First-principles data

At the HSE level, AcFeO6I (space group P312) shows a net magnetic moment of 0.4 μB/atom. At the r²SCAN level, MnCoGe (space group Pnma) (+1.12% shear strain between [100] and [001]) shows a net magnetic moment of 1.3 μB/atom. Experiment gives unstrained MnCoGe (Pnma) a net moment of 1.38 μB/atom. At the optPBE-vdW level, Re2VS4Te2 (space group P3m1) shows a net magnetic moment of 0.1 μB/atom. According to r²SCAN, NaBaVF6 (space group P312) has a net magnetic moment of 0.2 μB/atom. At the WC level, MnCo5Ga4 (space group P4/mmm) shows a net magnetic moment of 0.5 μB/atom. According to SCAN+rVV10, Co8BC3 (space group C2/m) (spins ferromagnetic) (remark: doubtful) has a net magnetic moment of 0.4 μB/atom. According to r²SCAN, MnFeCo2Ni4 (space group Pmm2) (-3% biaxial strain in the (001) plane) has a net magnetic moment of 1.6 μB/atom. At the GGA-PBEsol level, Pr2Fe2O3Se2 (space group I4/mmm) (-3% isotropic strain within the (001) plane) shows a net magnetic moment of 1.1 μB/atom. At the HSE level, Ti2Nb2CrN5 (space group R-3m) (ordering with R-3m symmetry, 43% of pairs unlike) shows a net magnetic moment of 0.2 μB/atom. According to HSEsol, CrAl (space group Pm-3m) has a net magnetic moment of 0.0 μB/atom. According to r²SCAN+rVV10, KCr2F7 (space group Cmmm) (remark: not the ground state) has a net magnetic moment of 0.6 μB/atom. At the GGA-PBEsol level, Co2PtNiSi4 (space group Amm2) shows a net magnetic moment of 0.1 μB/atom. At the LMBJ level, α-bismuth ferrite shows a net magnetic moment of 0.0 μB/atom. Experiment gives BiFeO3 (perovskite) a saturation moment per atom of 0.01 μB (in a saturating field, 5 K, weak ferromagnetism of canted antiferromagnet, epitaxial film, SQUID magnetometry). At the GGA-PBEsol level, ZnNiO2 (space group R3m) (spins up-down-up-down) shows a net magnetic moment of 0.0 μB/atom. According to GGA-PBEsol, NbCu7 (space group Fm-3m) (+0.8% isotropic strain within the (001) plane) (remark: doubtful: a missing or small moment may come from starting with too little spin, or none) has a net magnetic moment of 0.0 μB/atom. At the r²SCAN level, B20 MnSi (space group P213) shows a net magnetic moment of 1.0 μB/atom. In experiments on it, the saturation moment per atom is 0.2 μB (cubic B20, single crystal, SQUID magnetometry). According to r²SCAN, Nb2Fe3Al (space group P4/mmm) has a net magnetic moment of 0.7 μB/atom. According to AM05, FePt4Ni2Pd (space group Pm) has a net magnetic moment of 0.7 μB/atom. According to r²SCAN-L, UAg2Ge2 (space group I4/mmm) has a net magnetic moment of 0.6 μB/atom. At the r²SCAN level, CaCoS2O8 (space group C2/m) (-0.5% uniaxial strain along [100]) shows a net magnetic moment of 0.2 μB/atom. At the SCAN level, Mo2IrO6 (space group P-3m1) (remark: not the ground state) shows a net magnetic moment of 0.4 μB/atom. At the GGA-PBEsol level, Hf2Fe2Ir4CoNi3Ga4 (space group Fmm2) shows a net magnetic moment of 0.4 μB/atom. At the M08-SO level, C14H24N2NiO15P4 (space group C2/c) shows a net magnetic moment of 0.0 μB/atom. According to DFT-LDA, MnSb (space group Cmcm) has a net magnetic moment of 1.3 μB/atom. Measurements on MnSb (NiAs type, P63/mmc) find a saturation moment per atom of 1.76 μB. According to r²SCAN, Nb2CoAl4 (space group Cm) (antiferromagnetic order between adjacent (010) planes) has a net magnetic moment of 0.0 μB/atom. At the r²SCAN level, U2Rh2Sn (space group P4/mbm) shows a net magnetic moment of 0.8 μB/atom. According to r²SCAN, NpPd2Si2 (space group I4/mmm) (+3.6% (110) biaxial strain, out-of-plane dimension fixed) (remark: not the ground state) has a net magnetic moment of 0.8 μB/atom. At the WC level, D019 Fe3Ga (↑↑↓ spin order) shows a net magnetic moment of 0.3 μB/atom. According to v2-sregTM, FePtGa2 (space group P4/mmm) has a net magnetic moment of 0.4 μB/atom. At the HISS level, PuSi (plutonium monosilicide) (space group Fm-3m) (remark: not the ground state) shows a net magnetic moment of 2.9 μB/atom. When PuSi (Pnma) is measured, the saturation moment per atom is 0.165 μB (saturation magnetisation). According to r²SCAN, NbMoTi2O8 (space group C222) (-4.5% biaxial strain in the (001) plane) has a net magnetic moment of 0.2 μB/atom. At the r²SCAN level, Co8Pt (space group I4/mmm) shows a net magnetic moment of 1.7 μB/atom.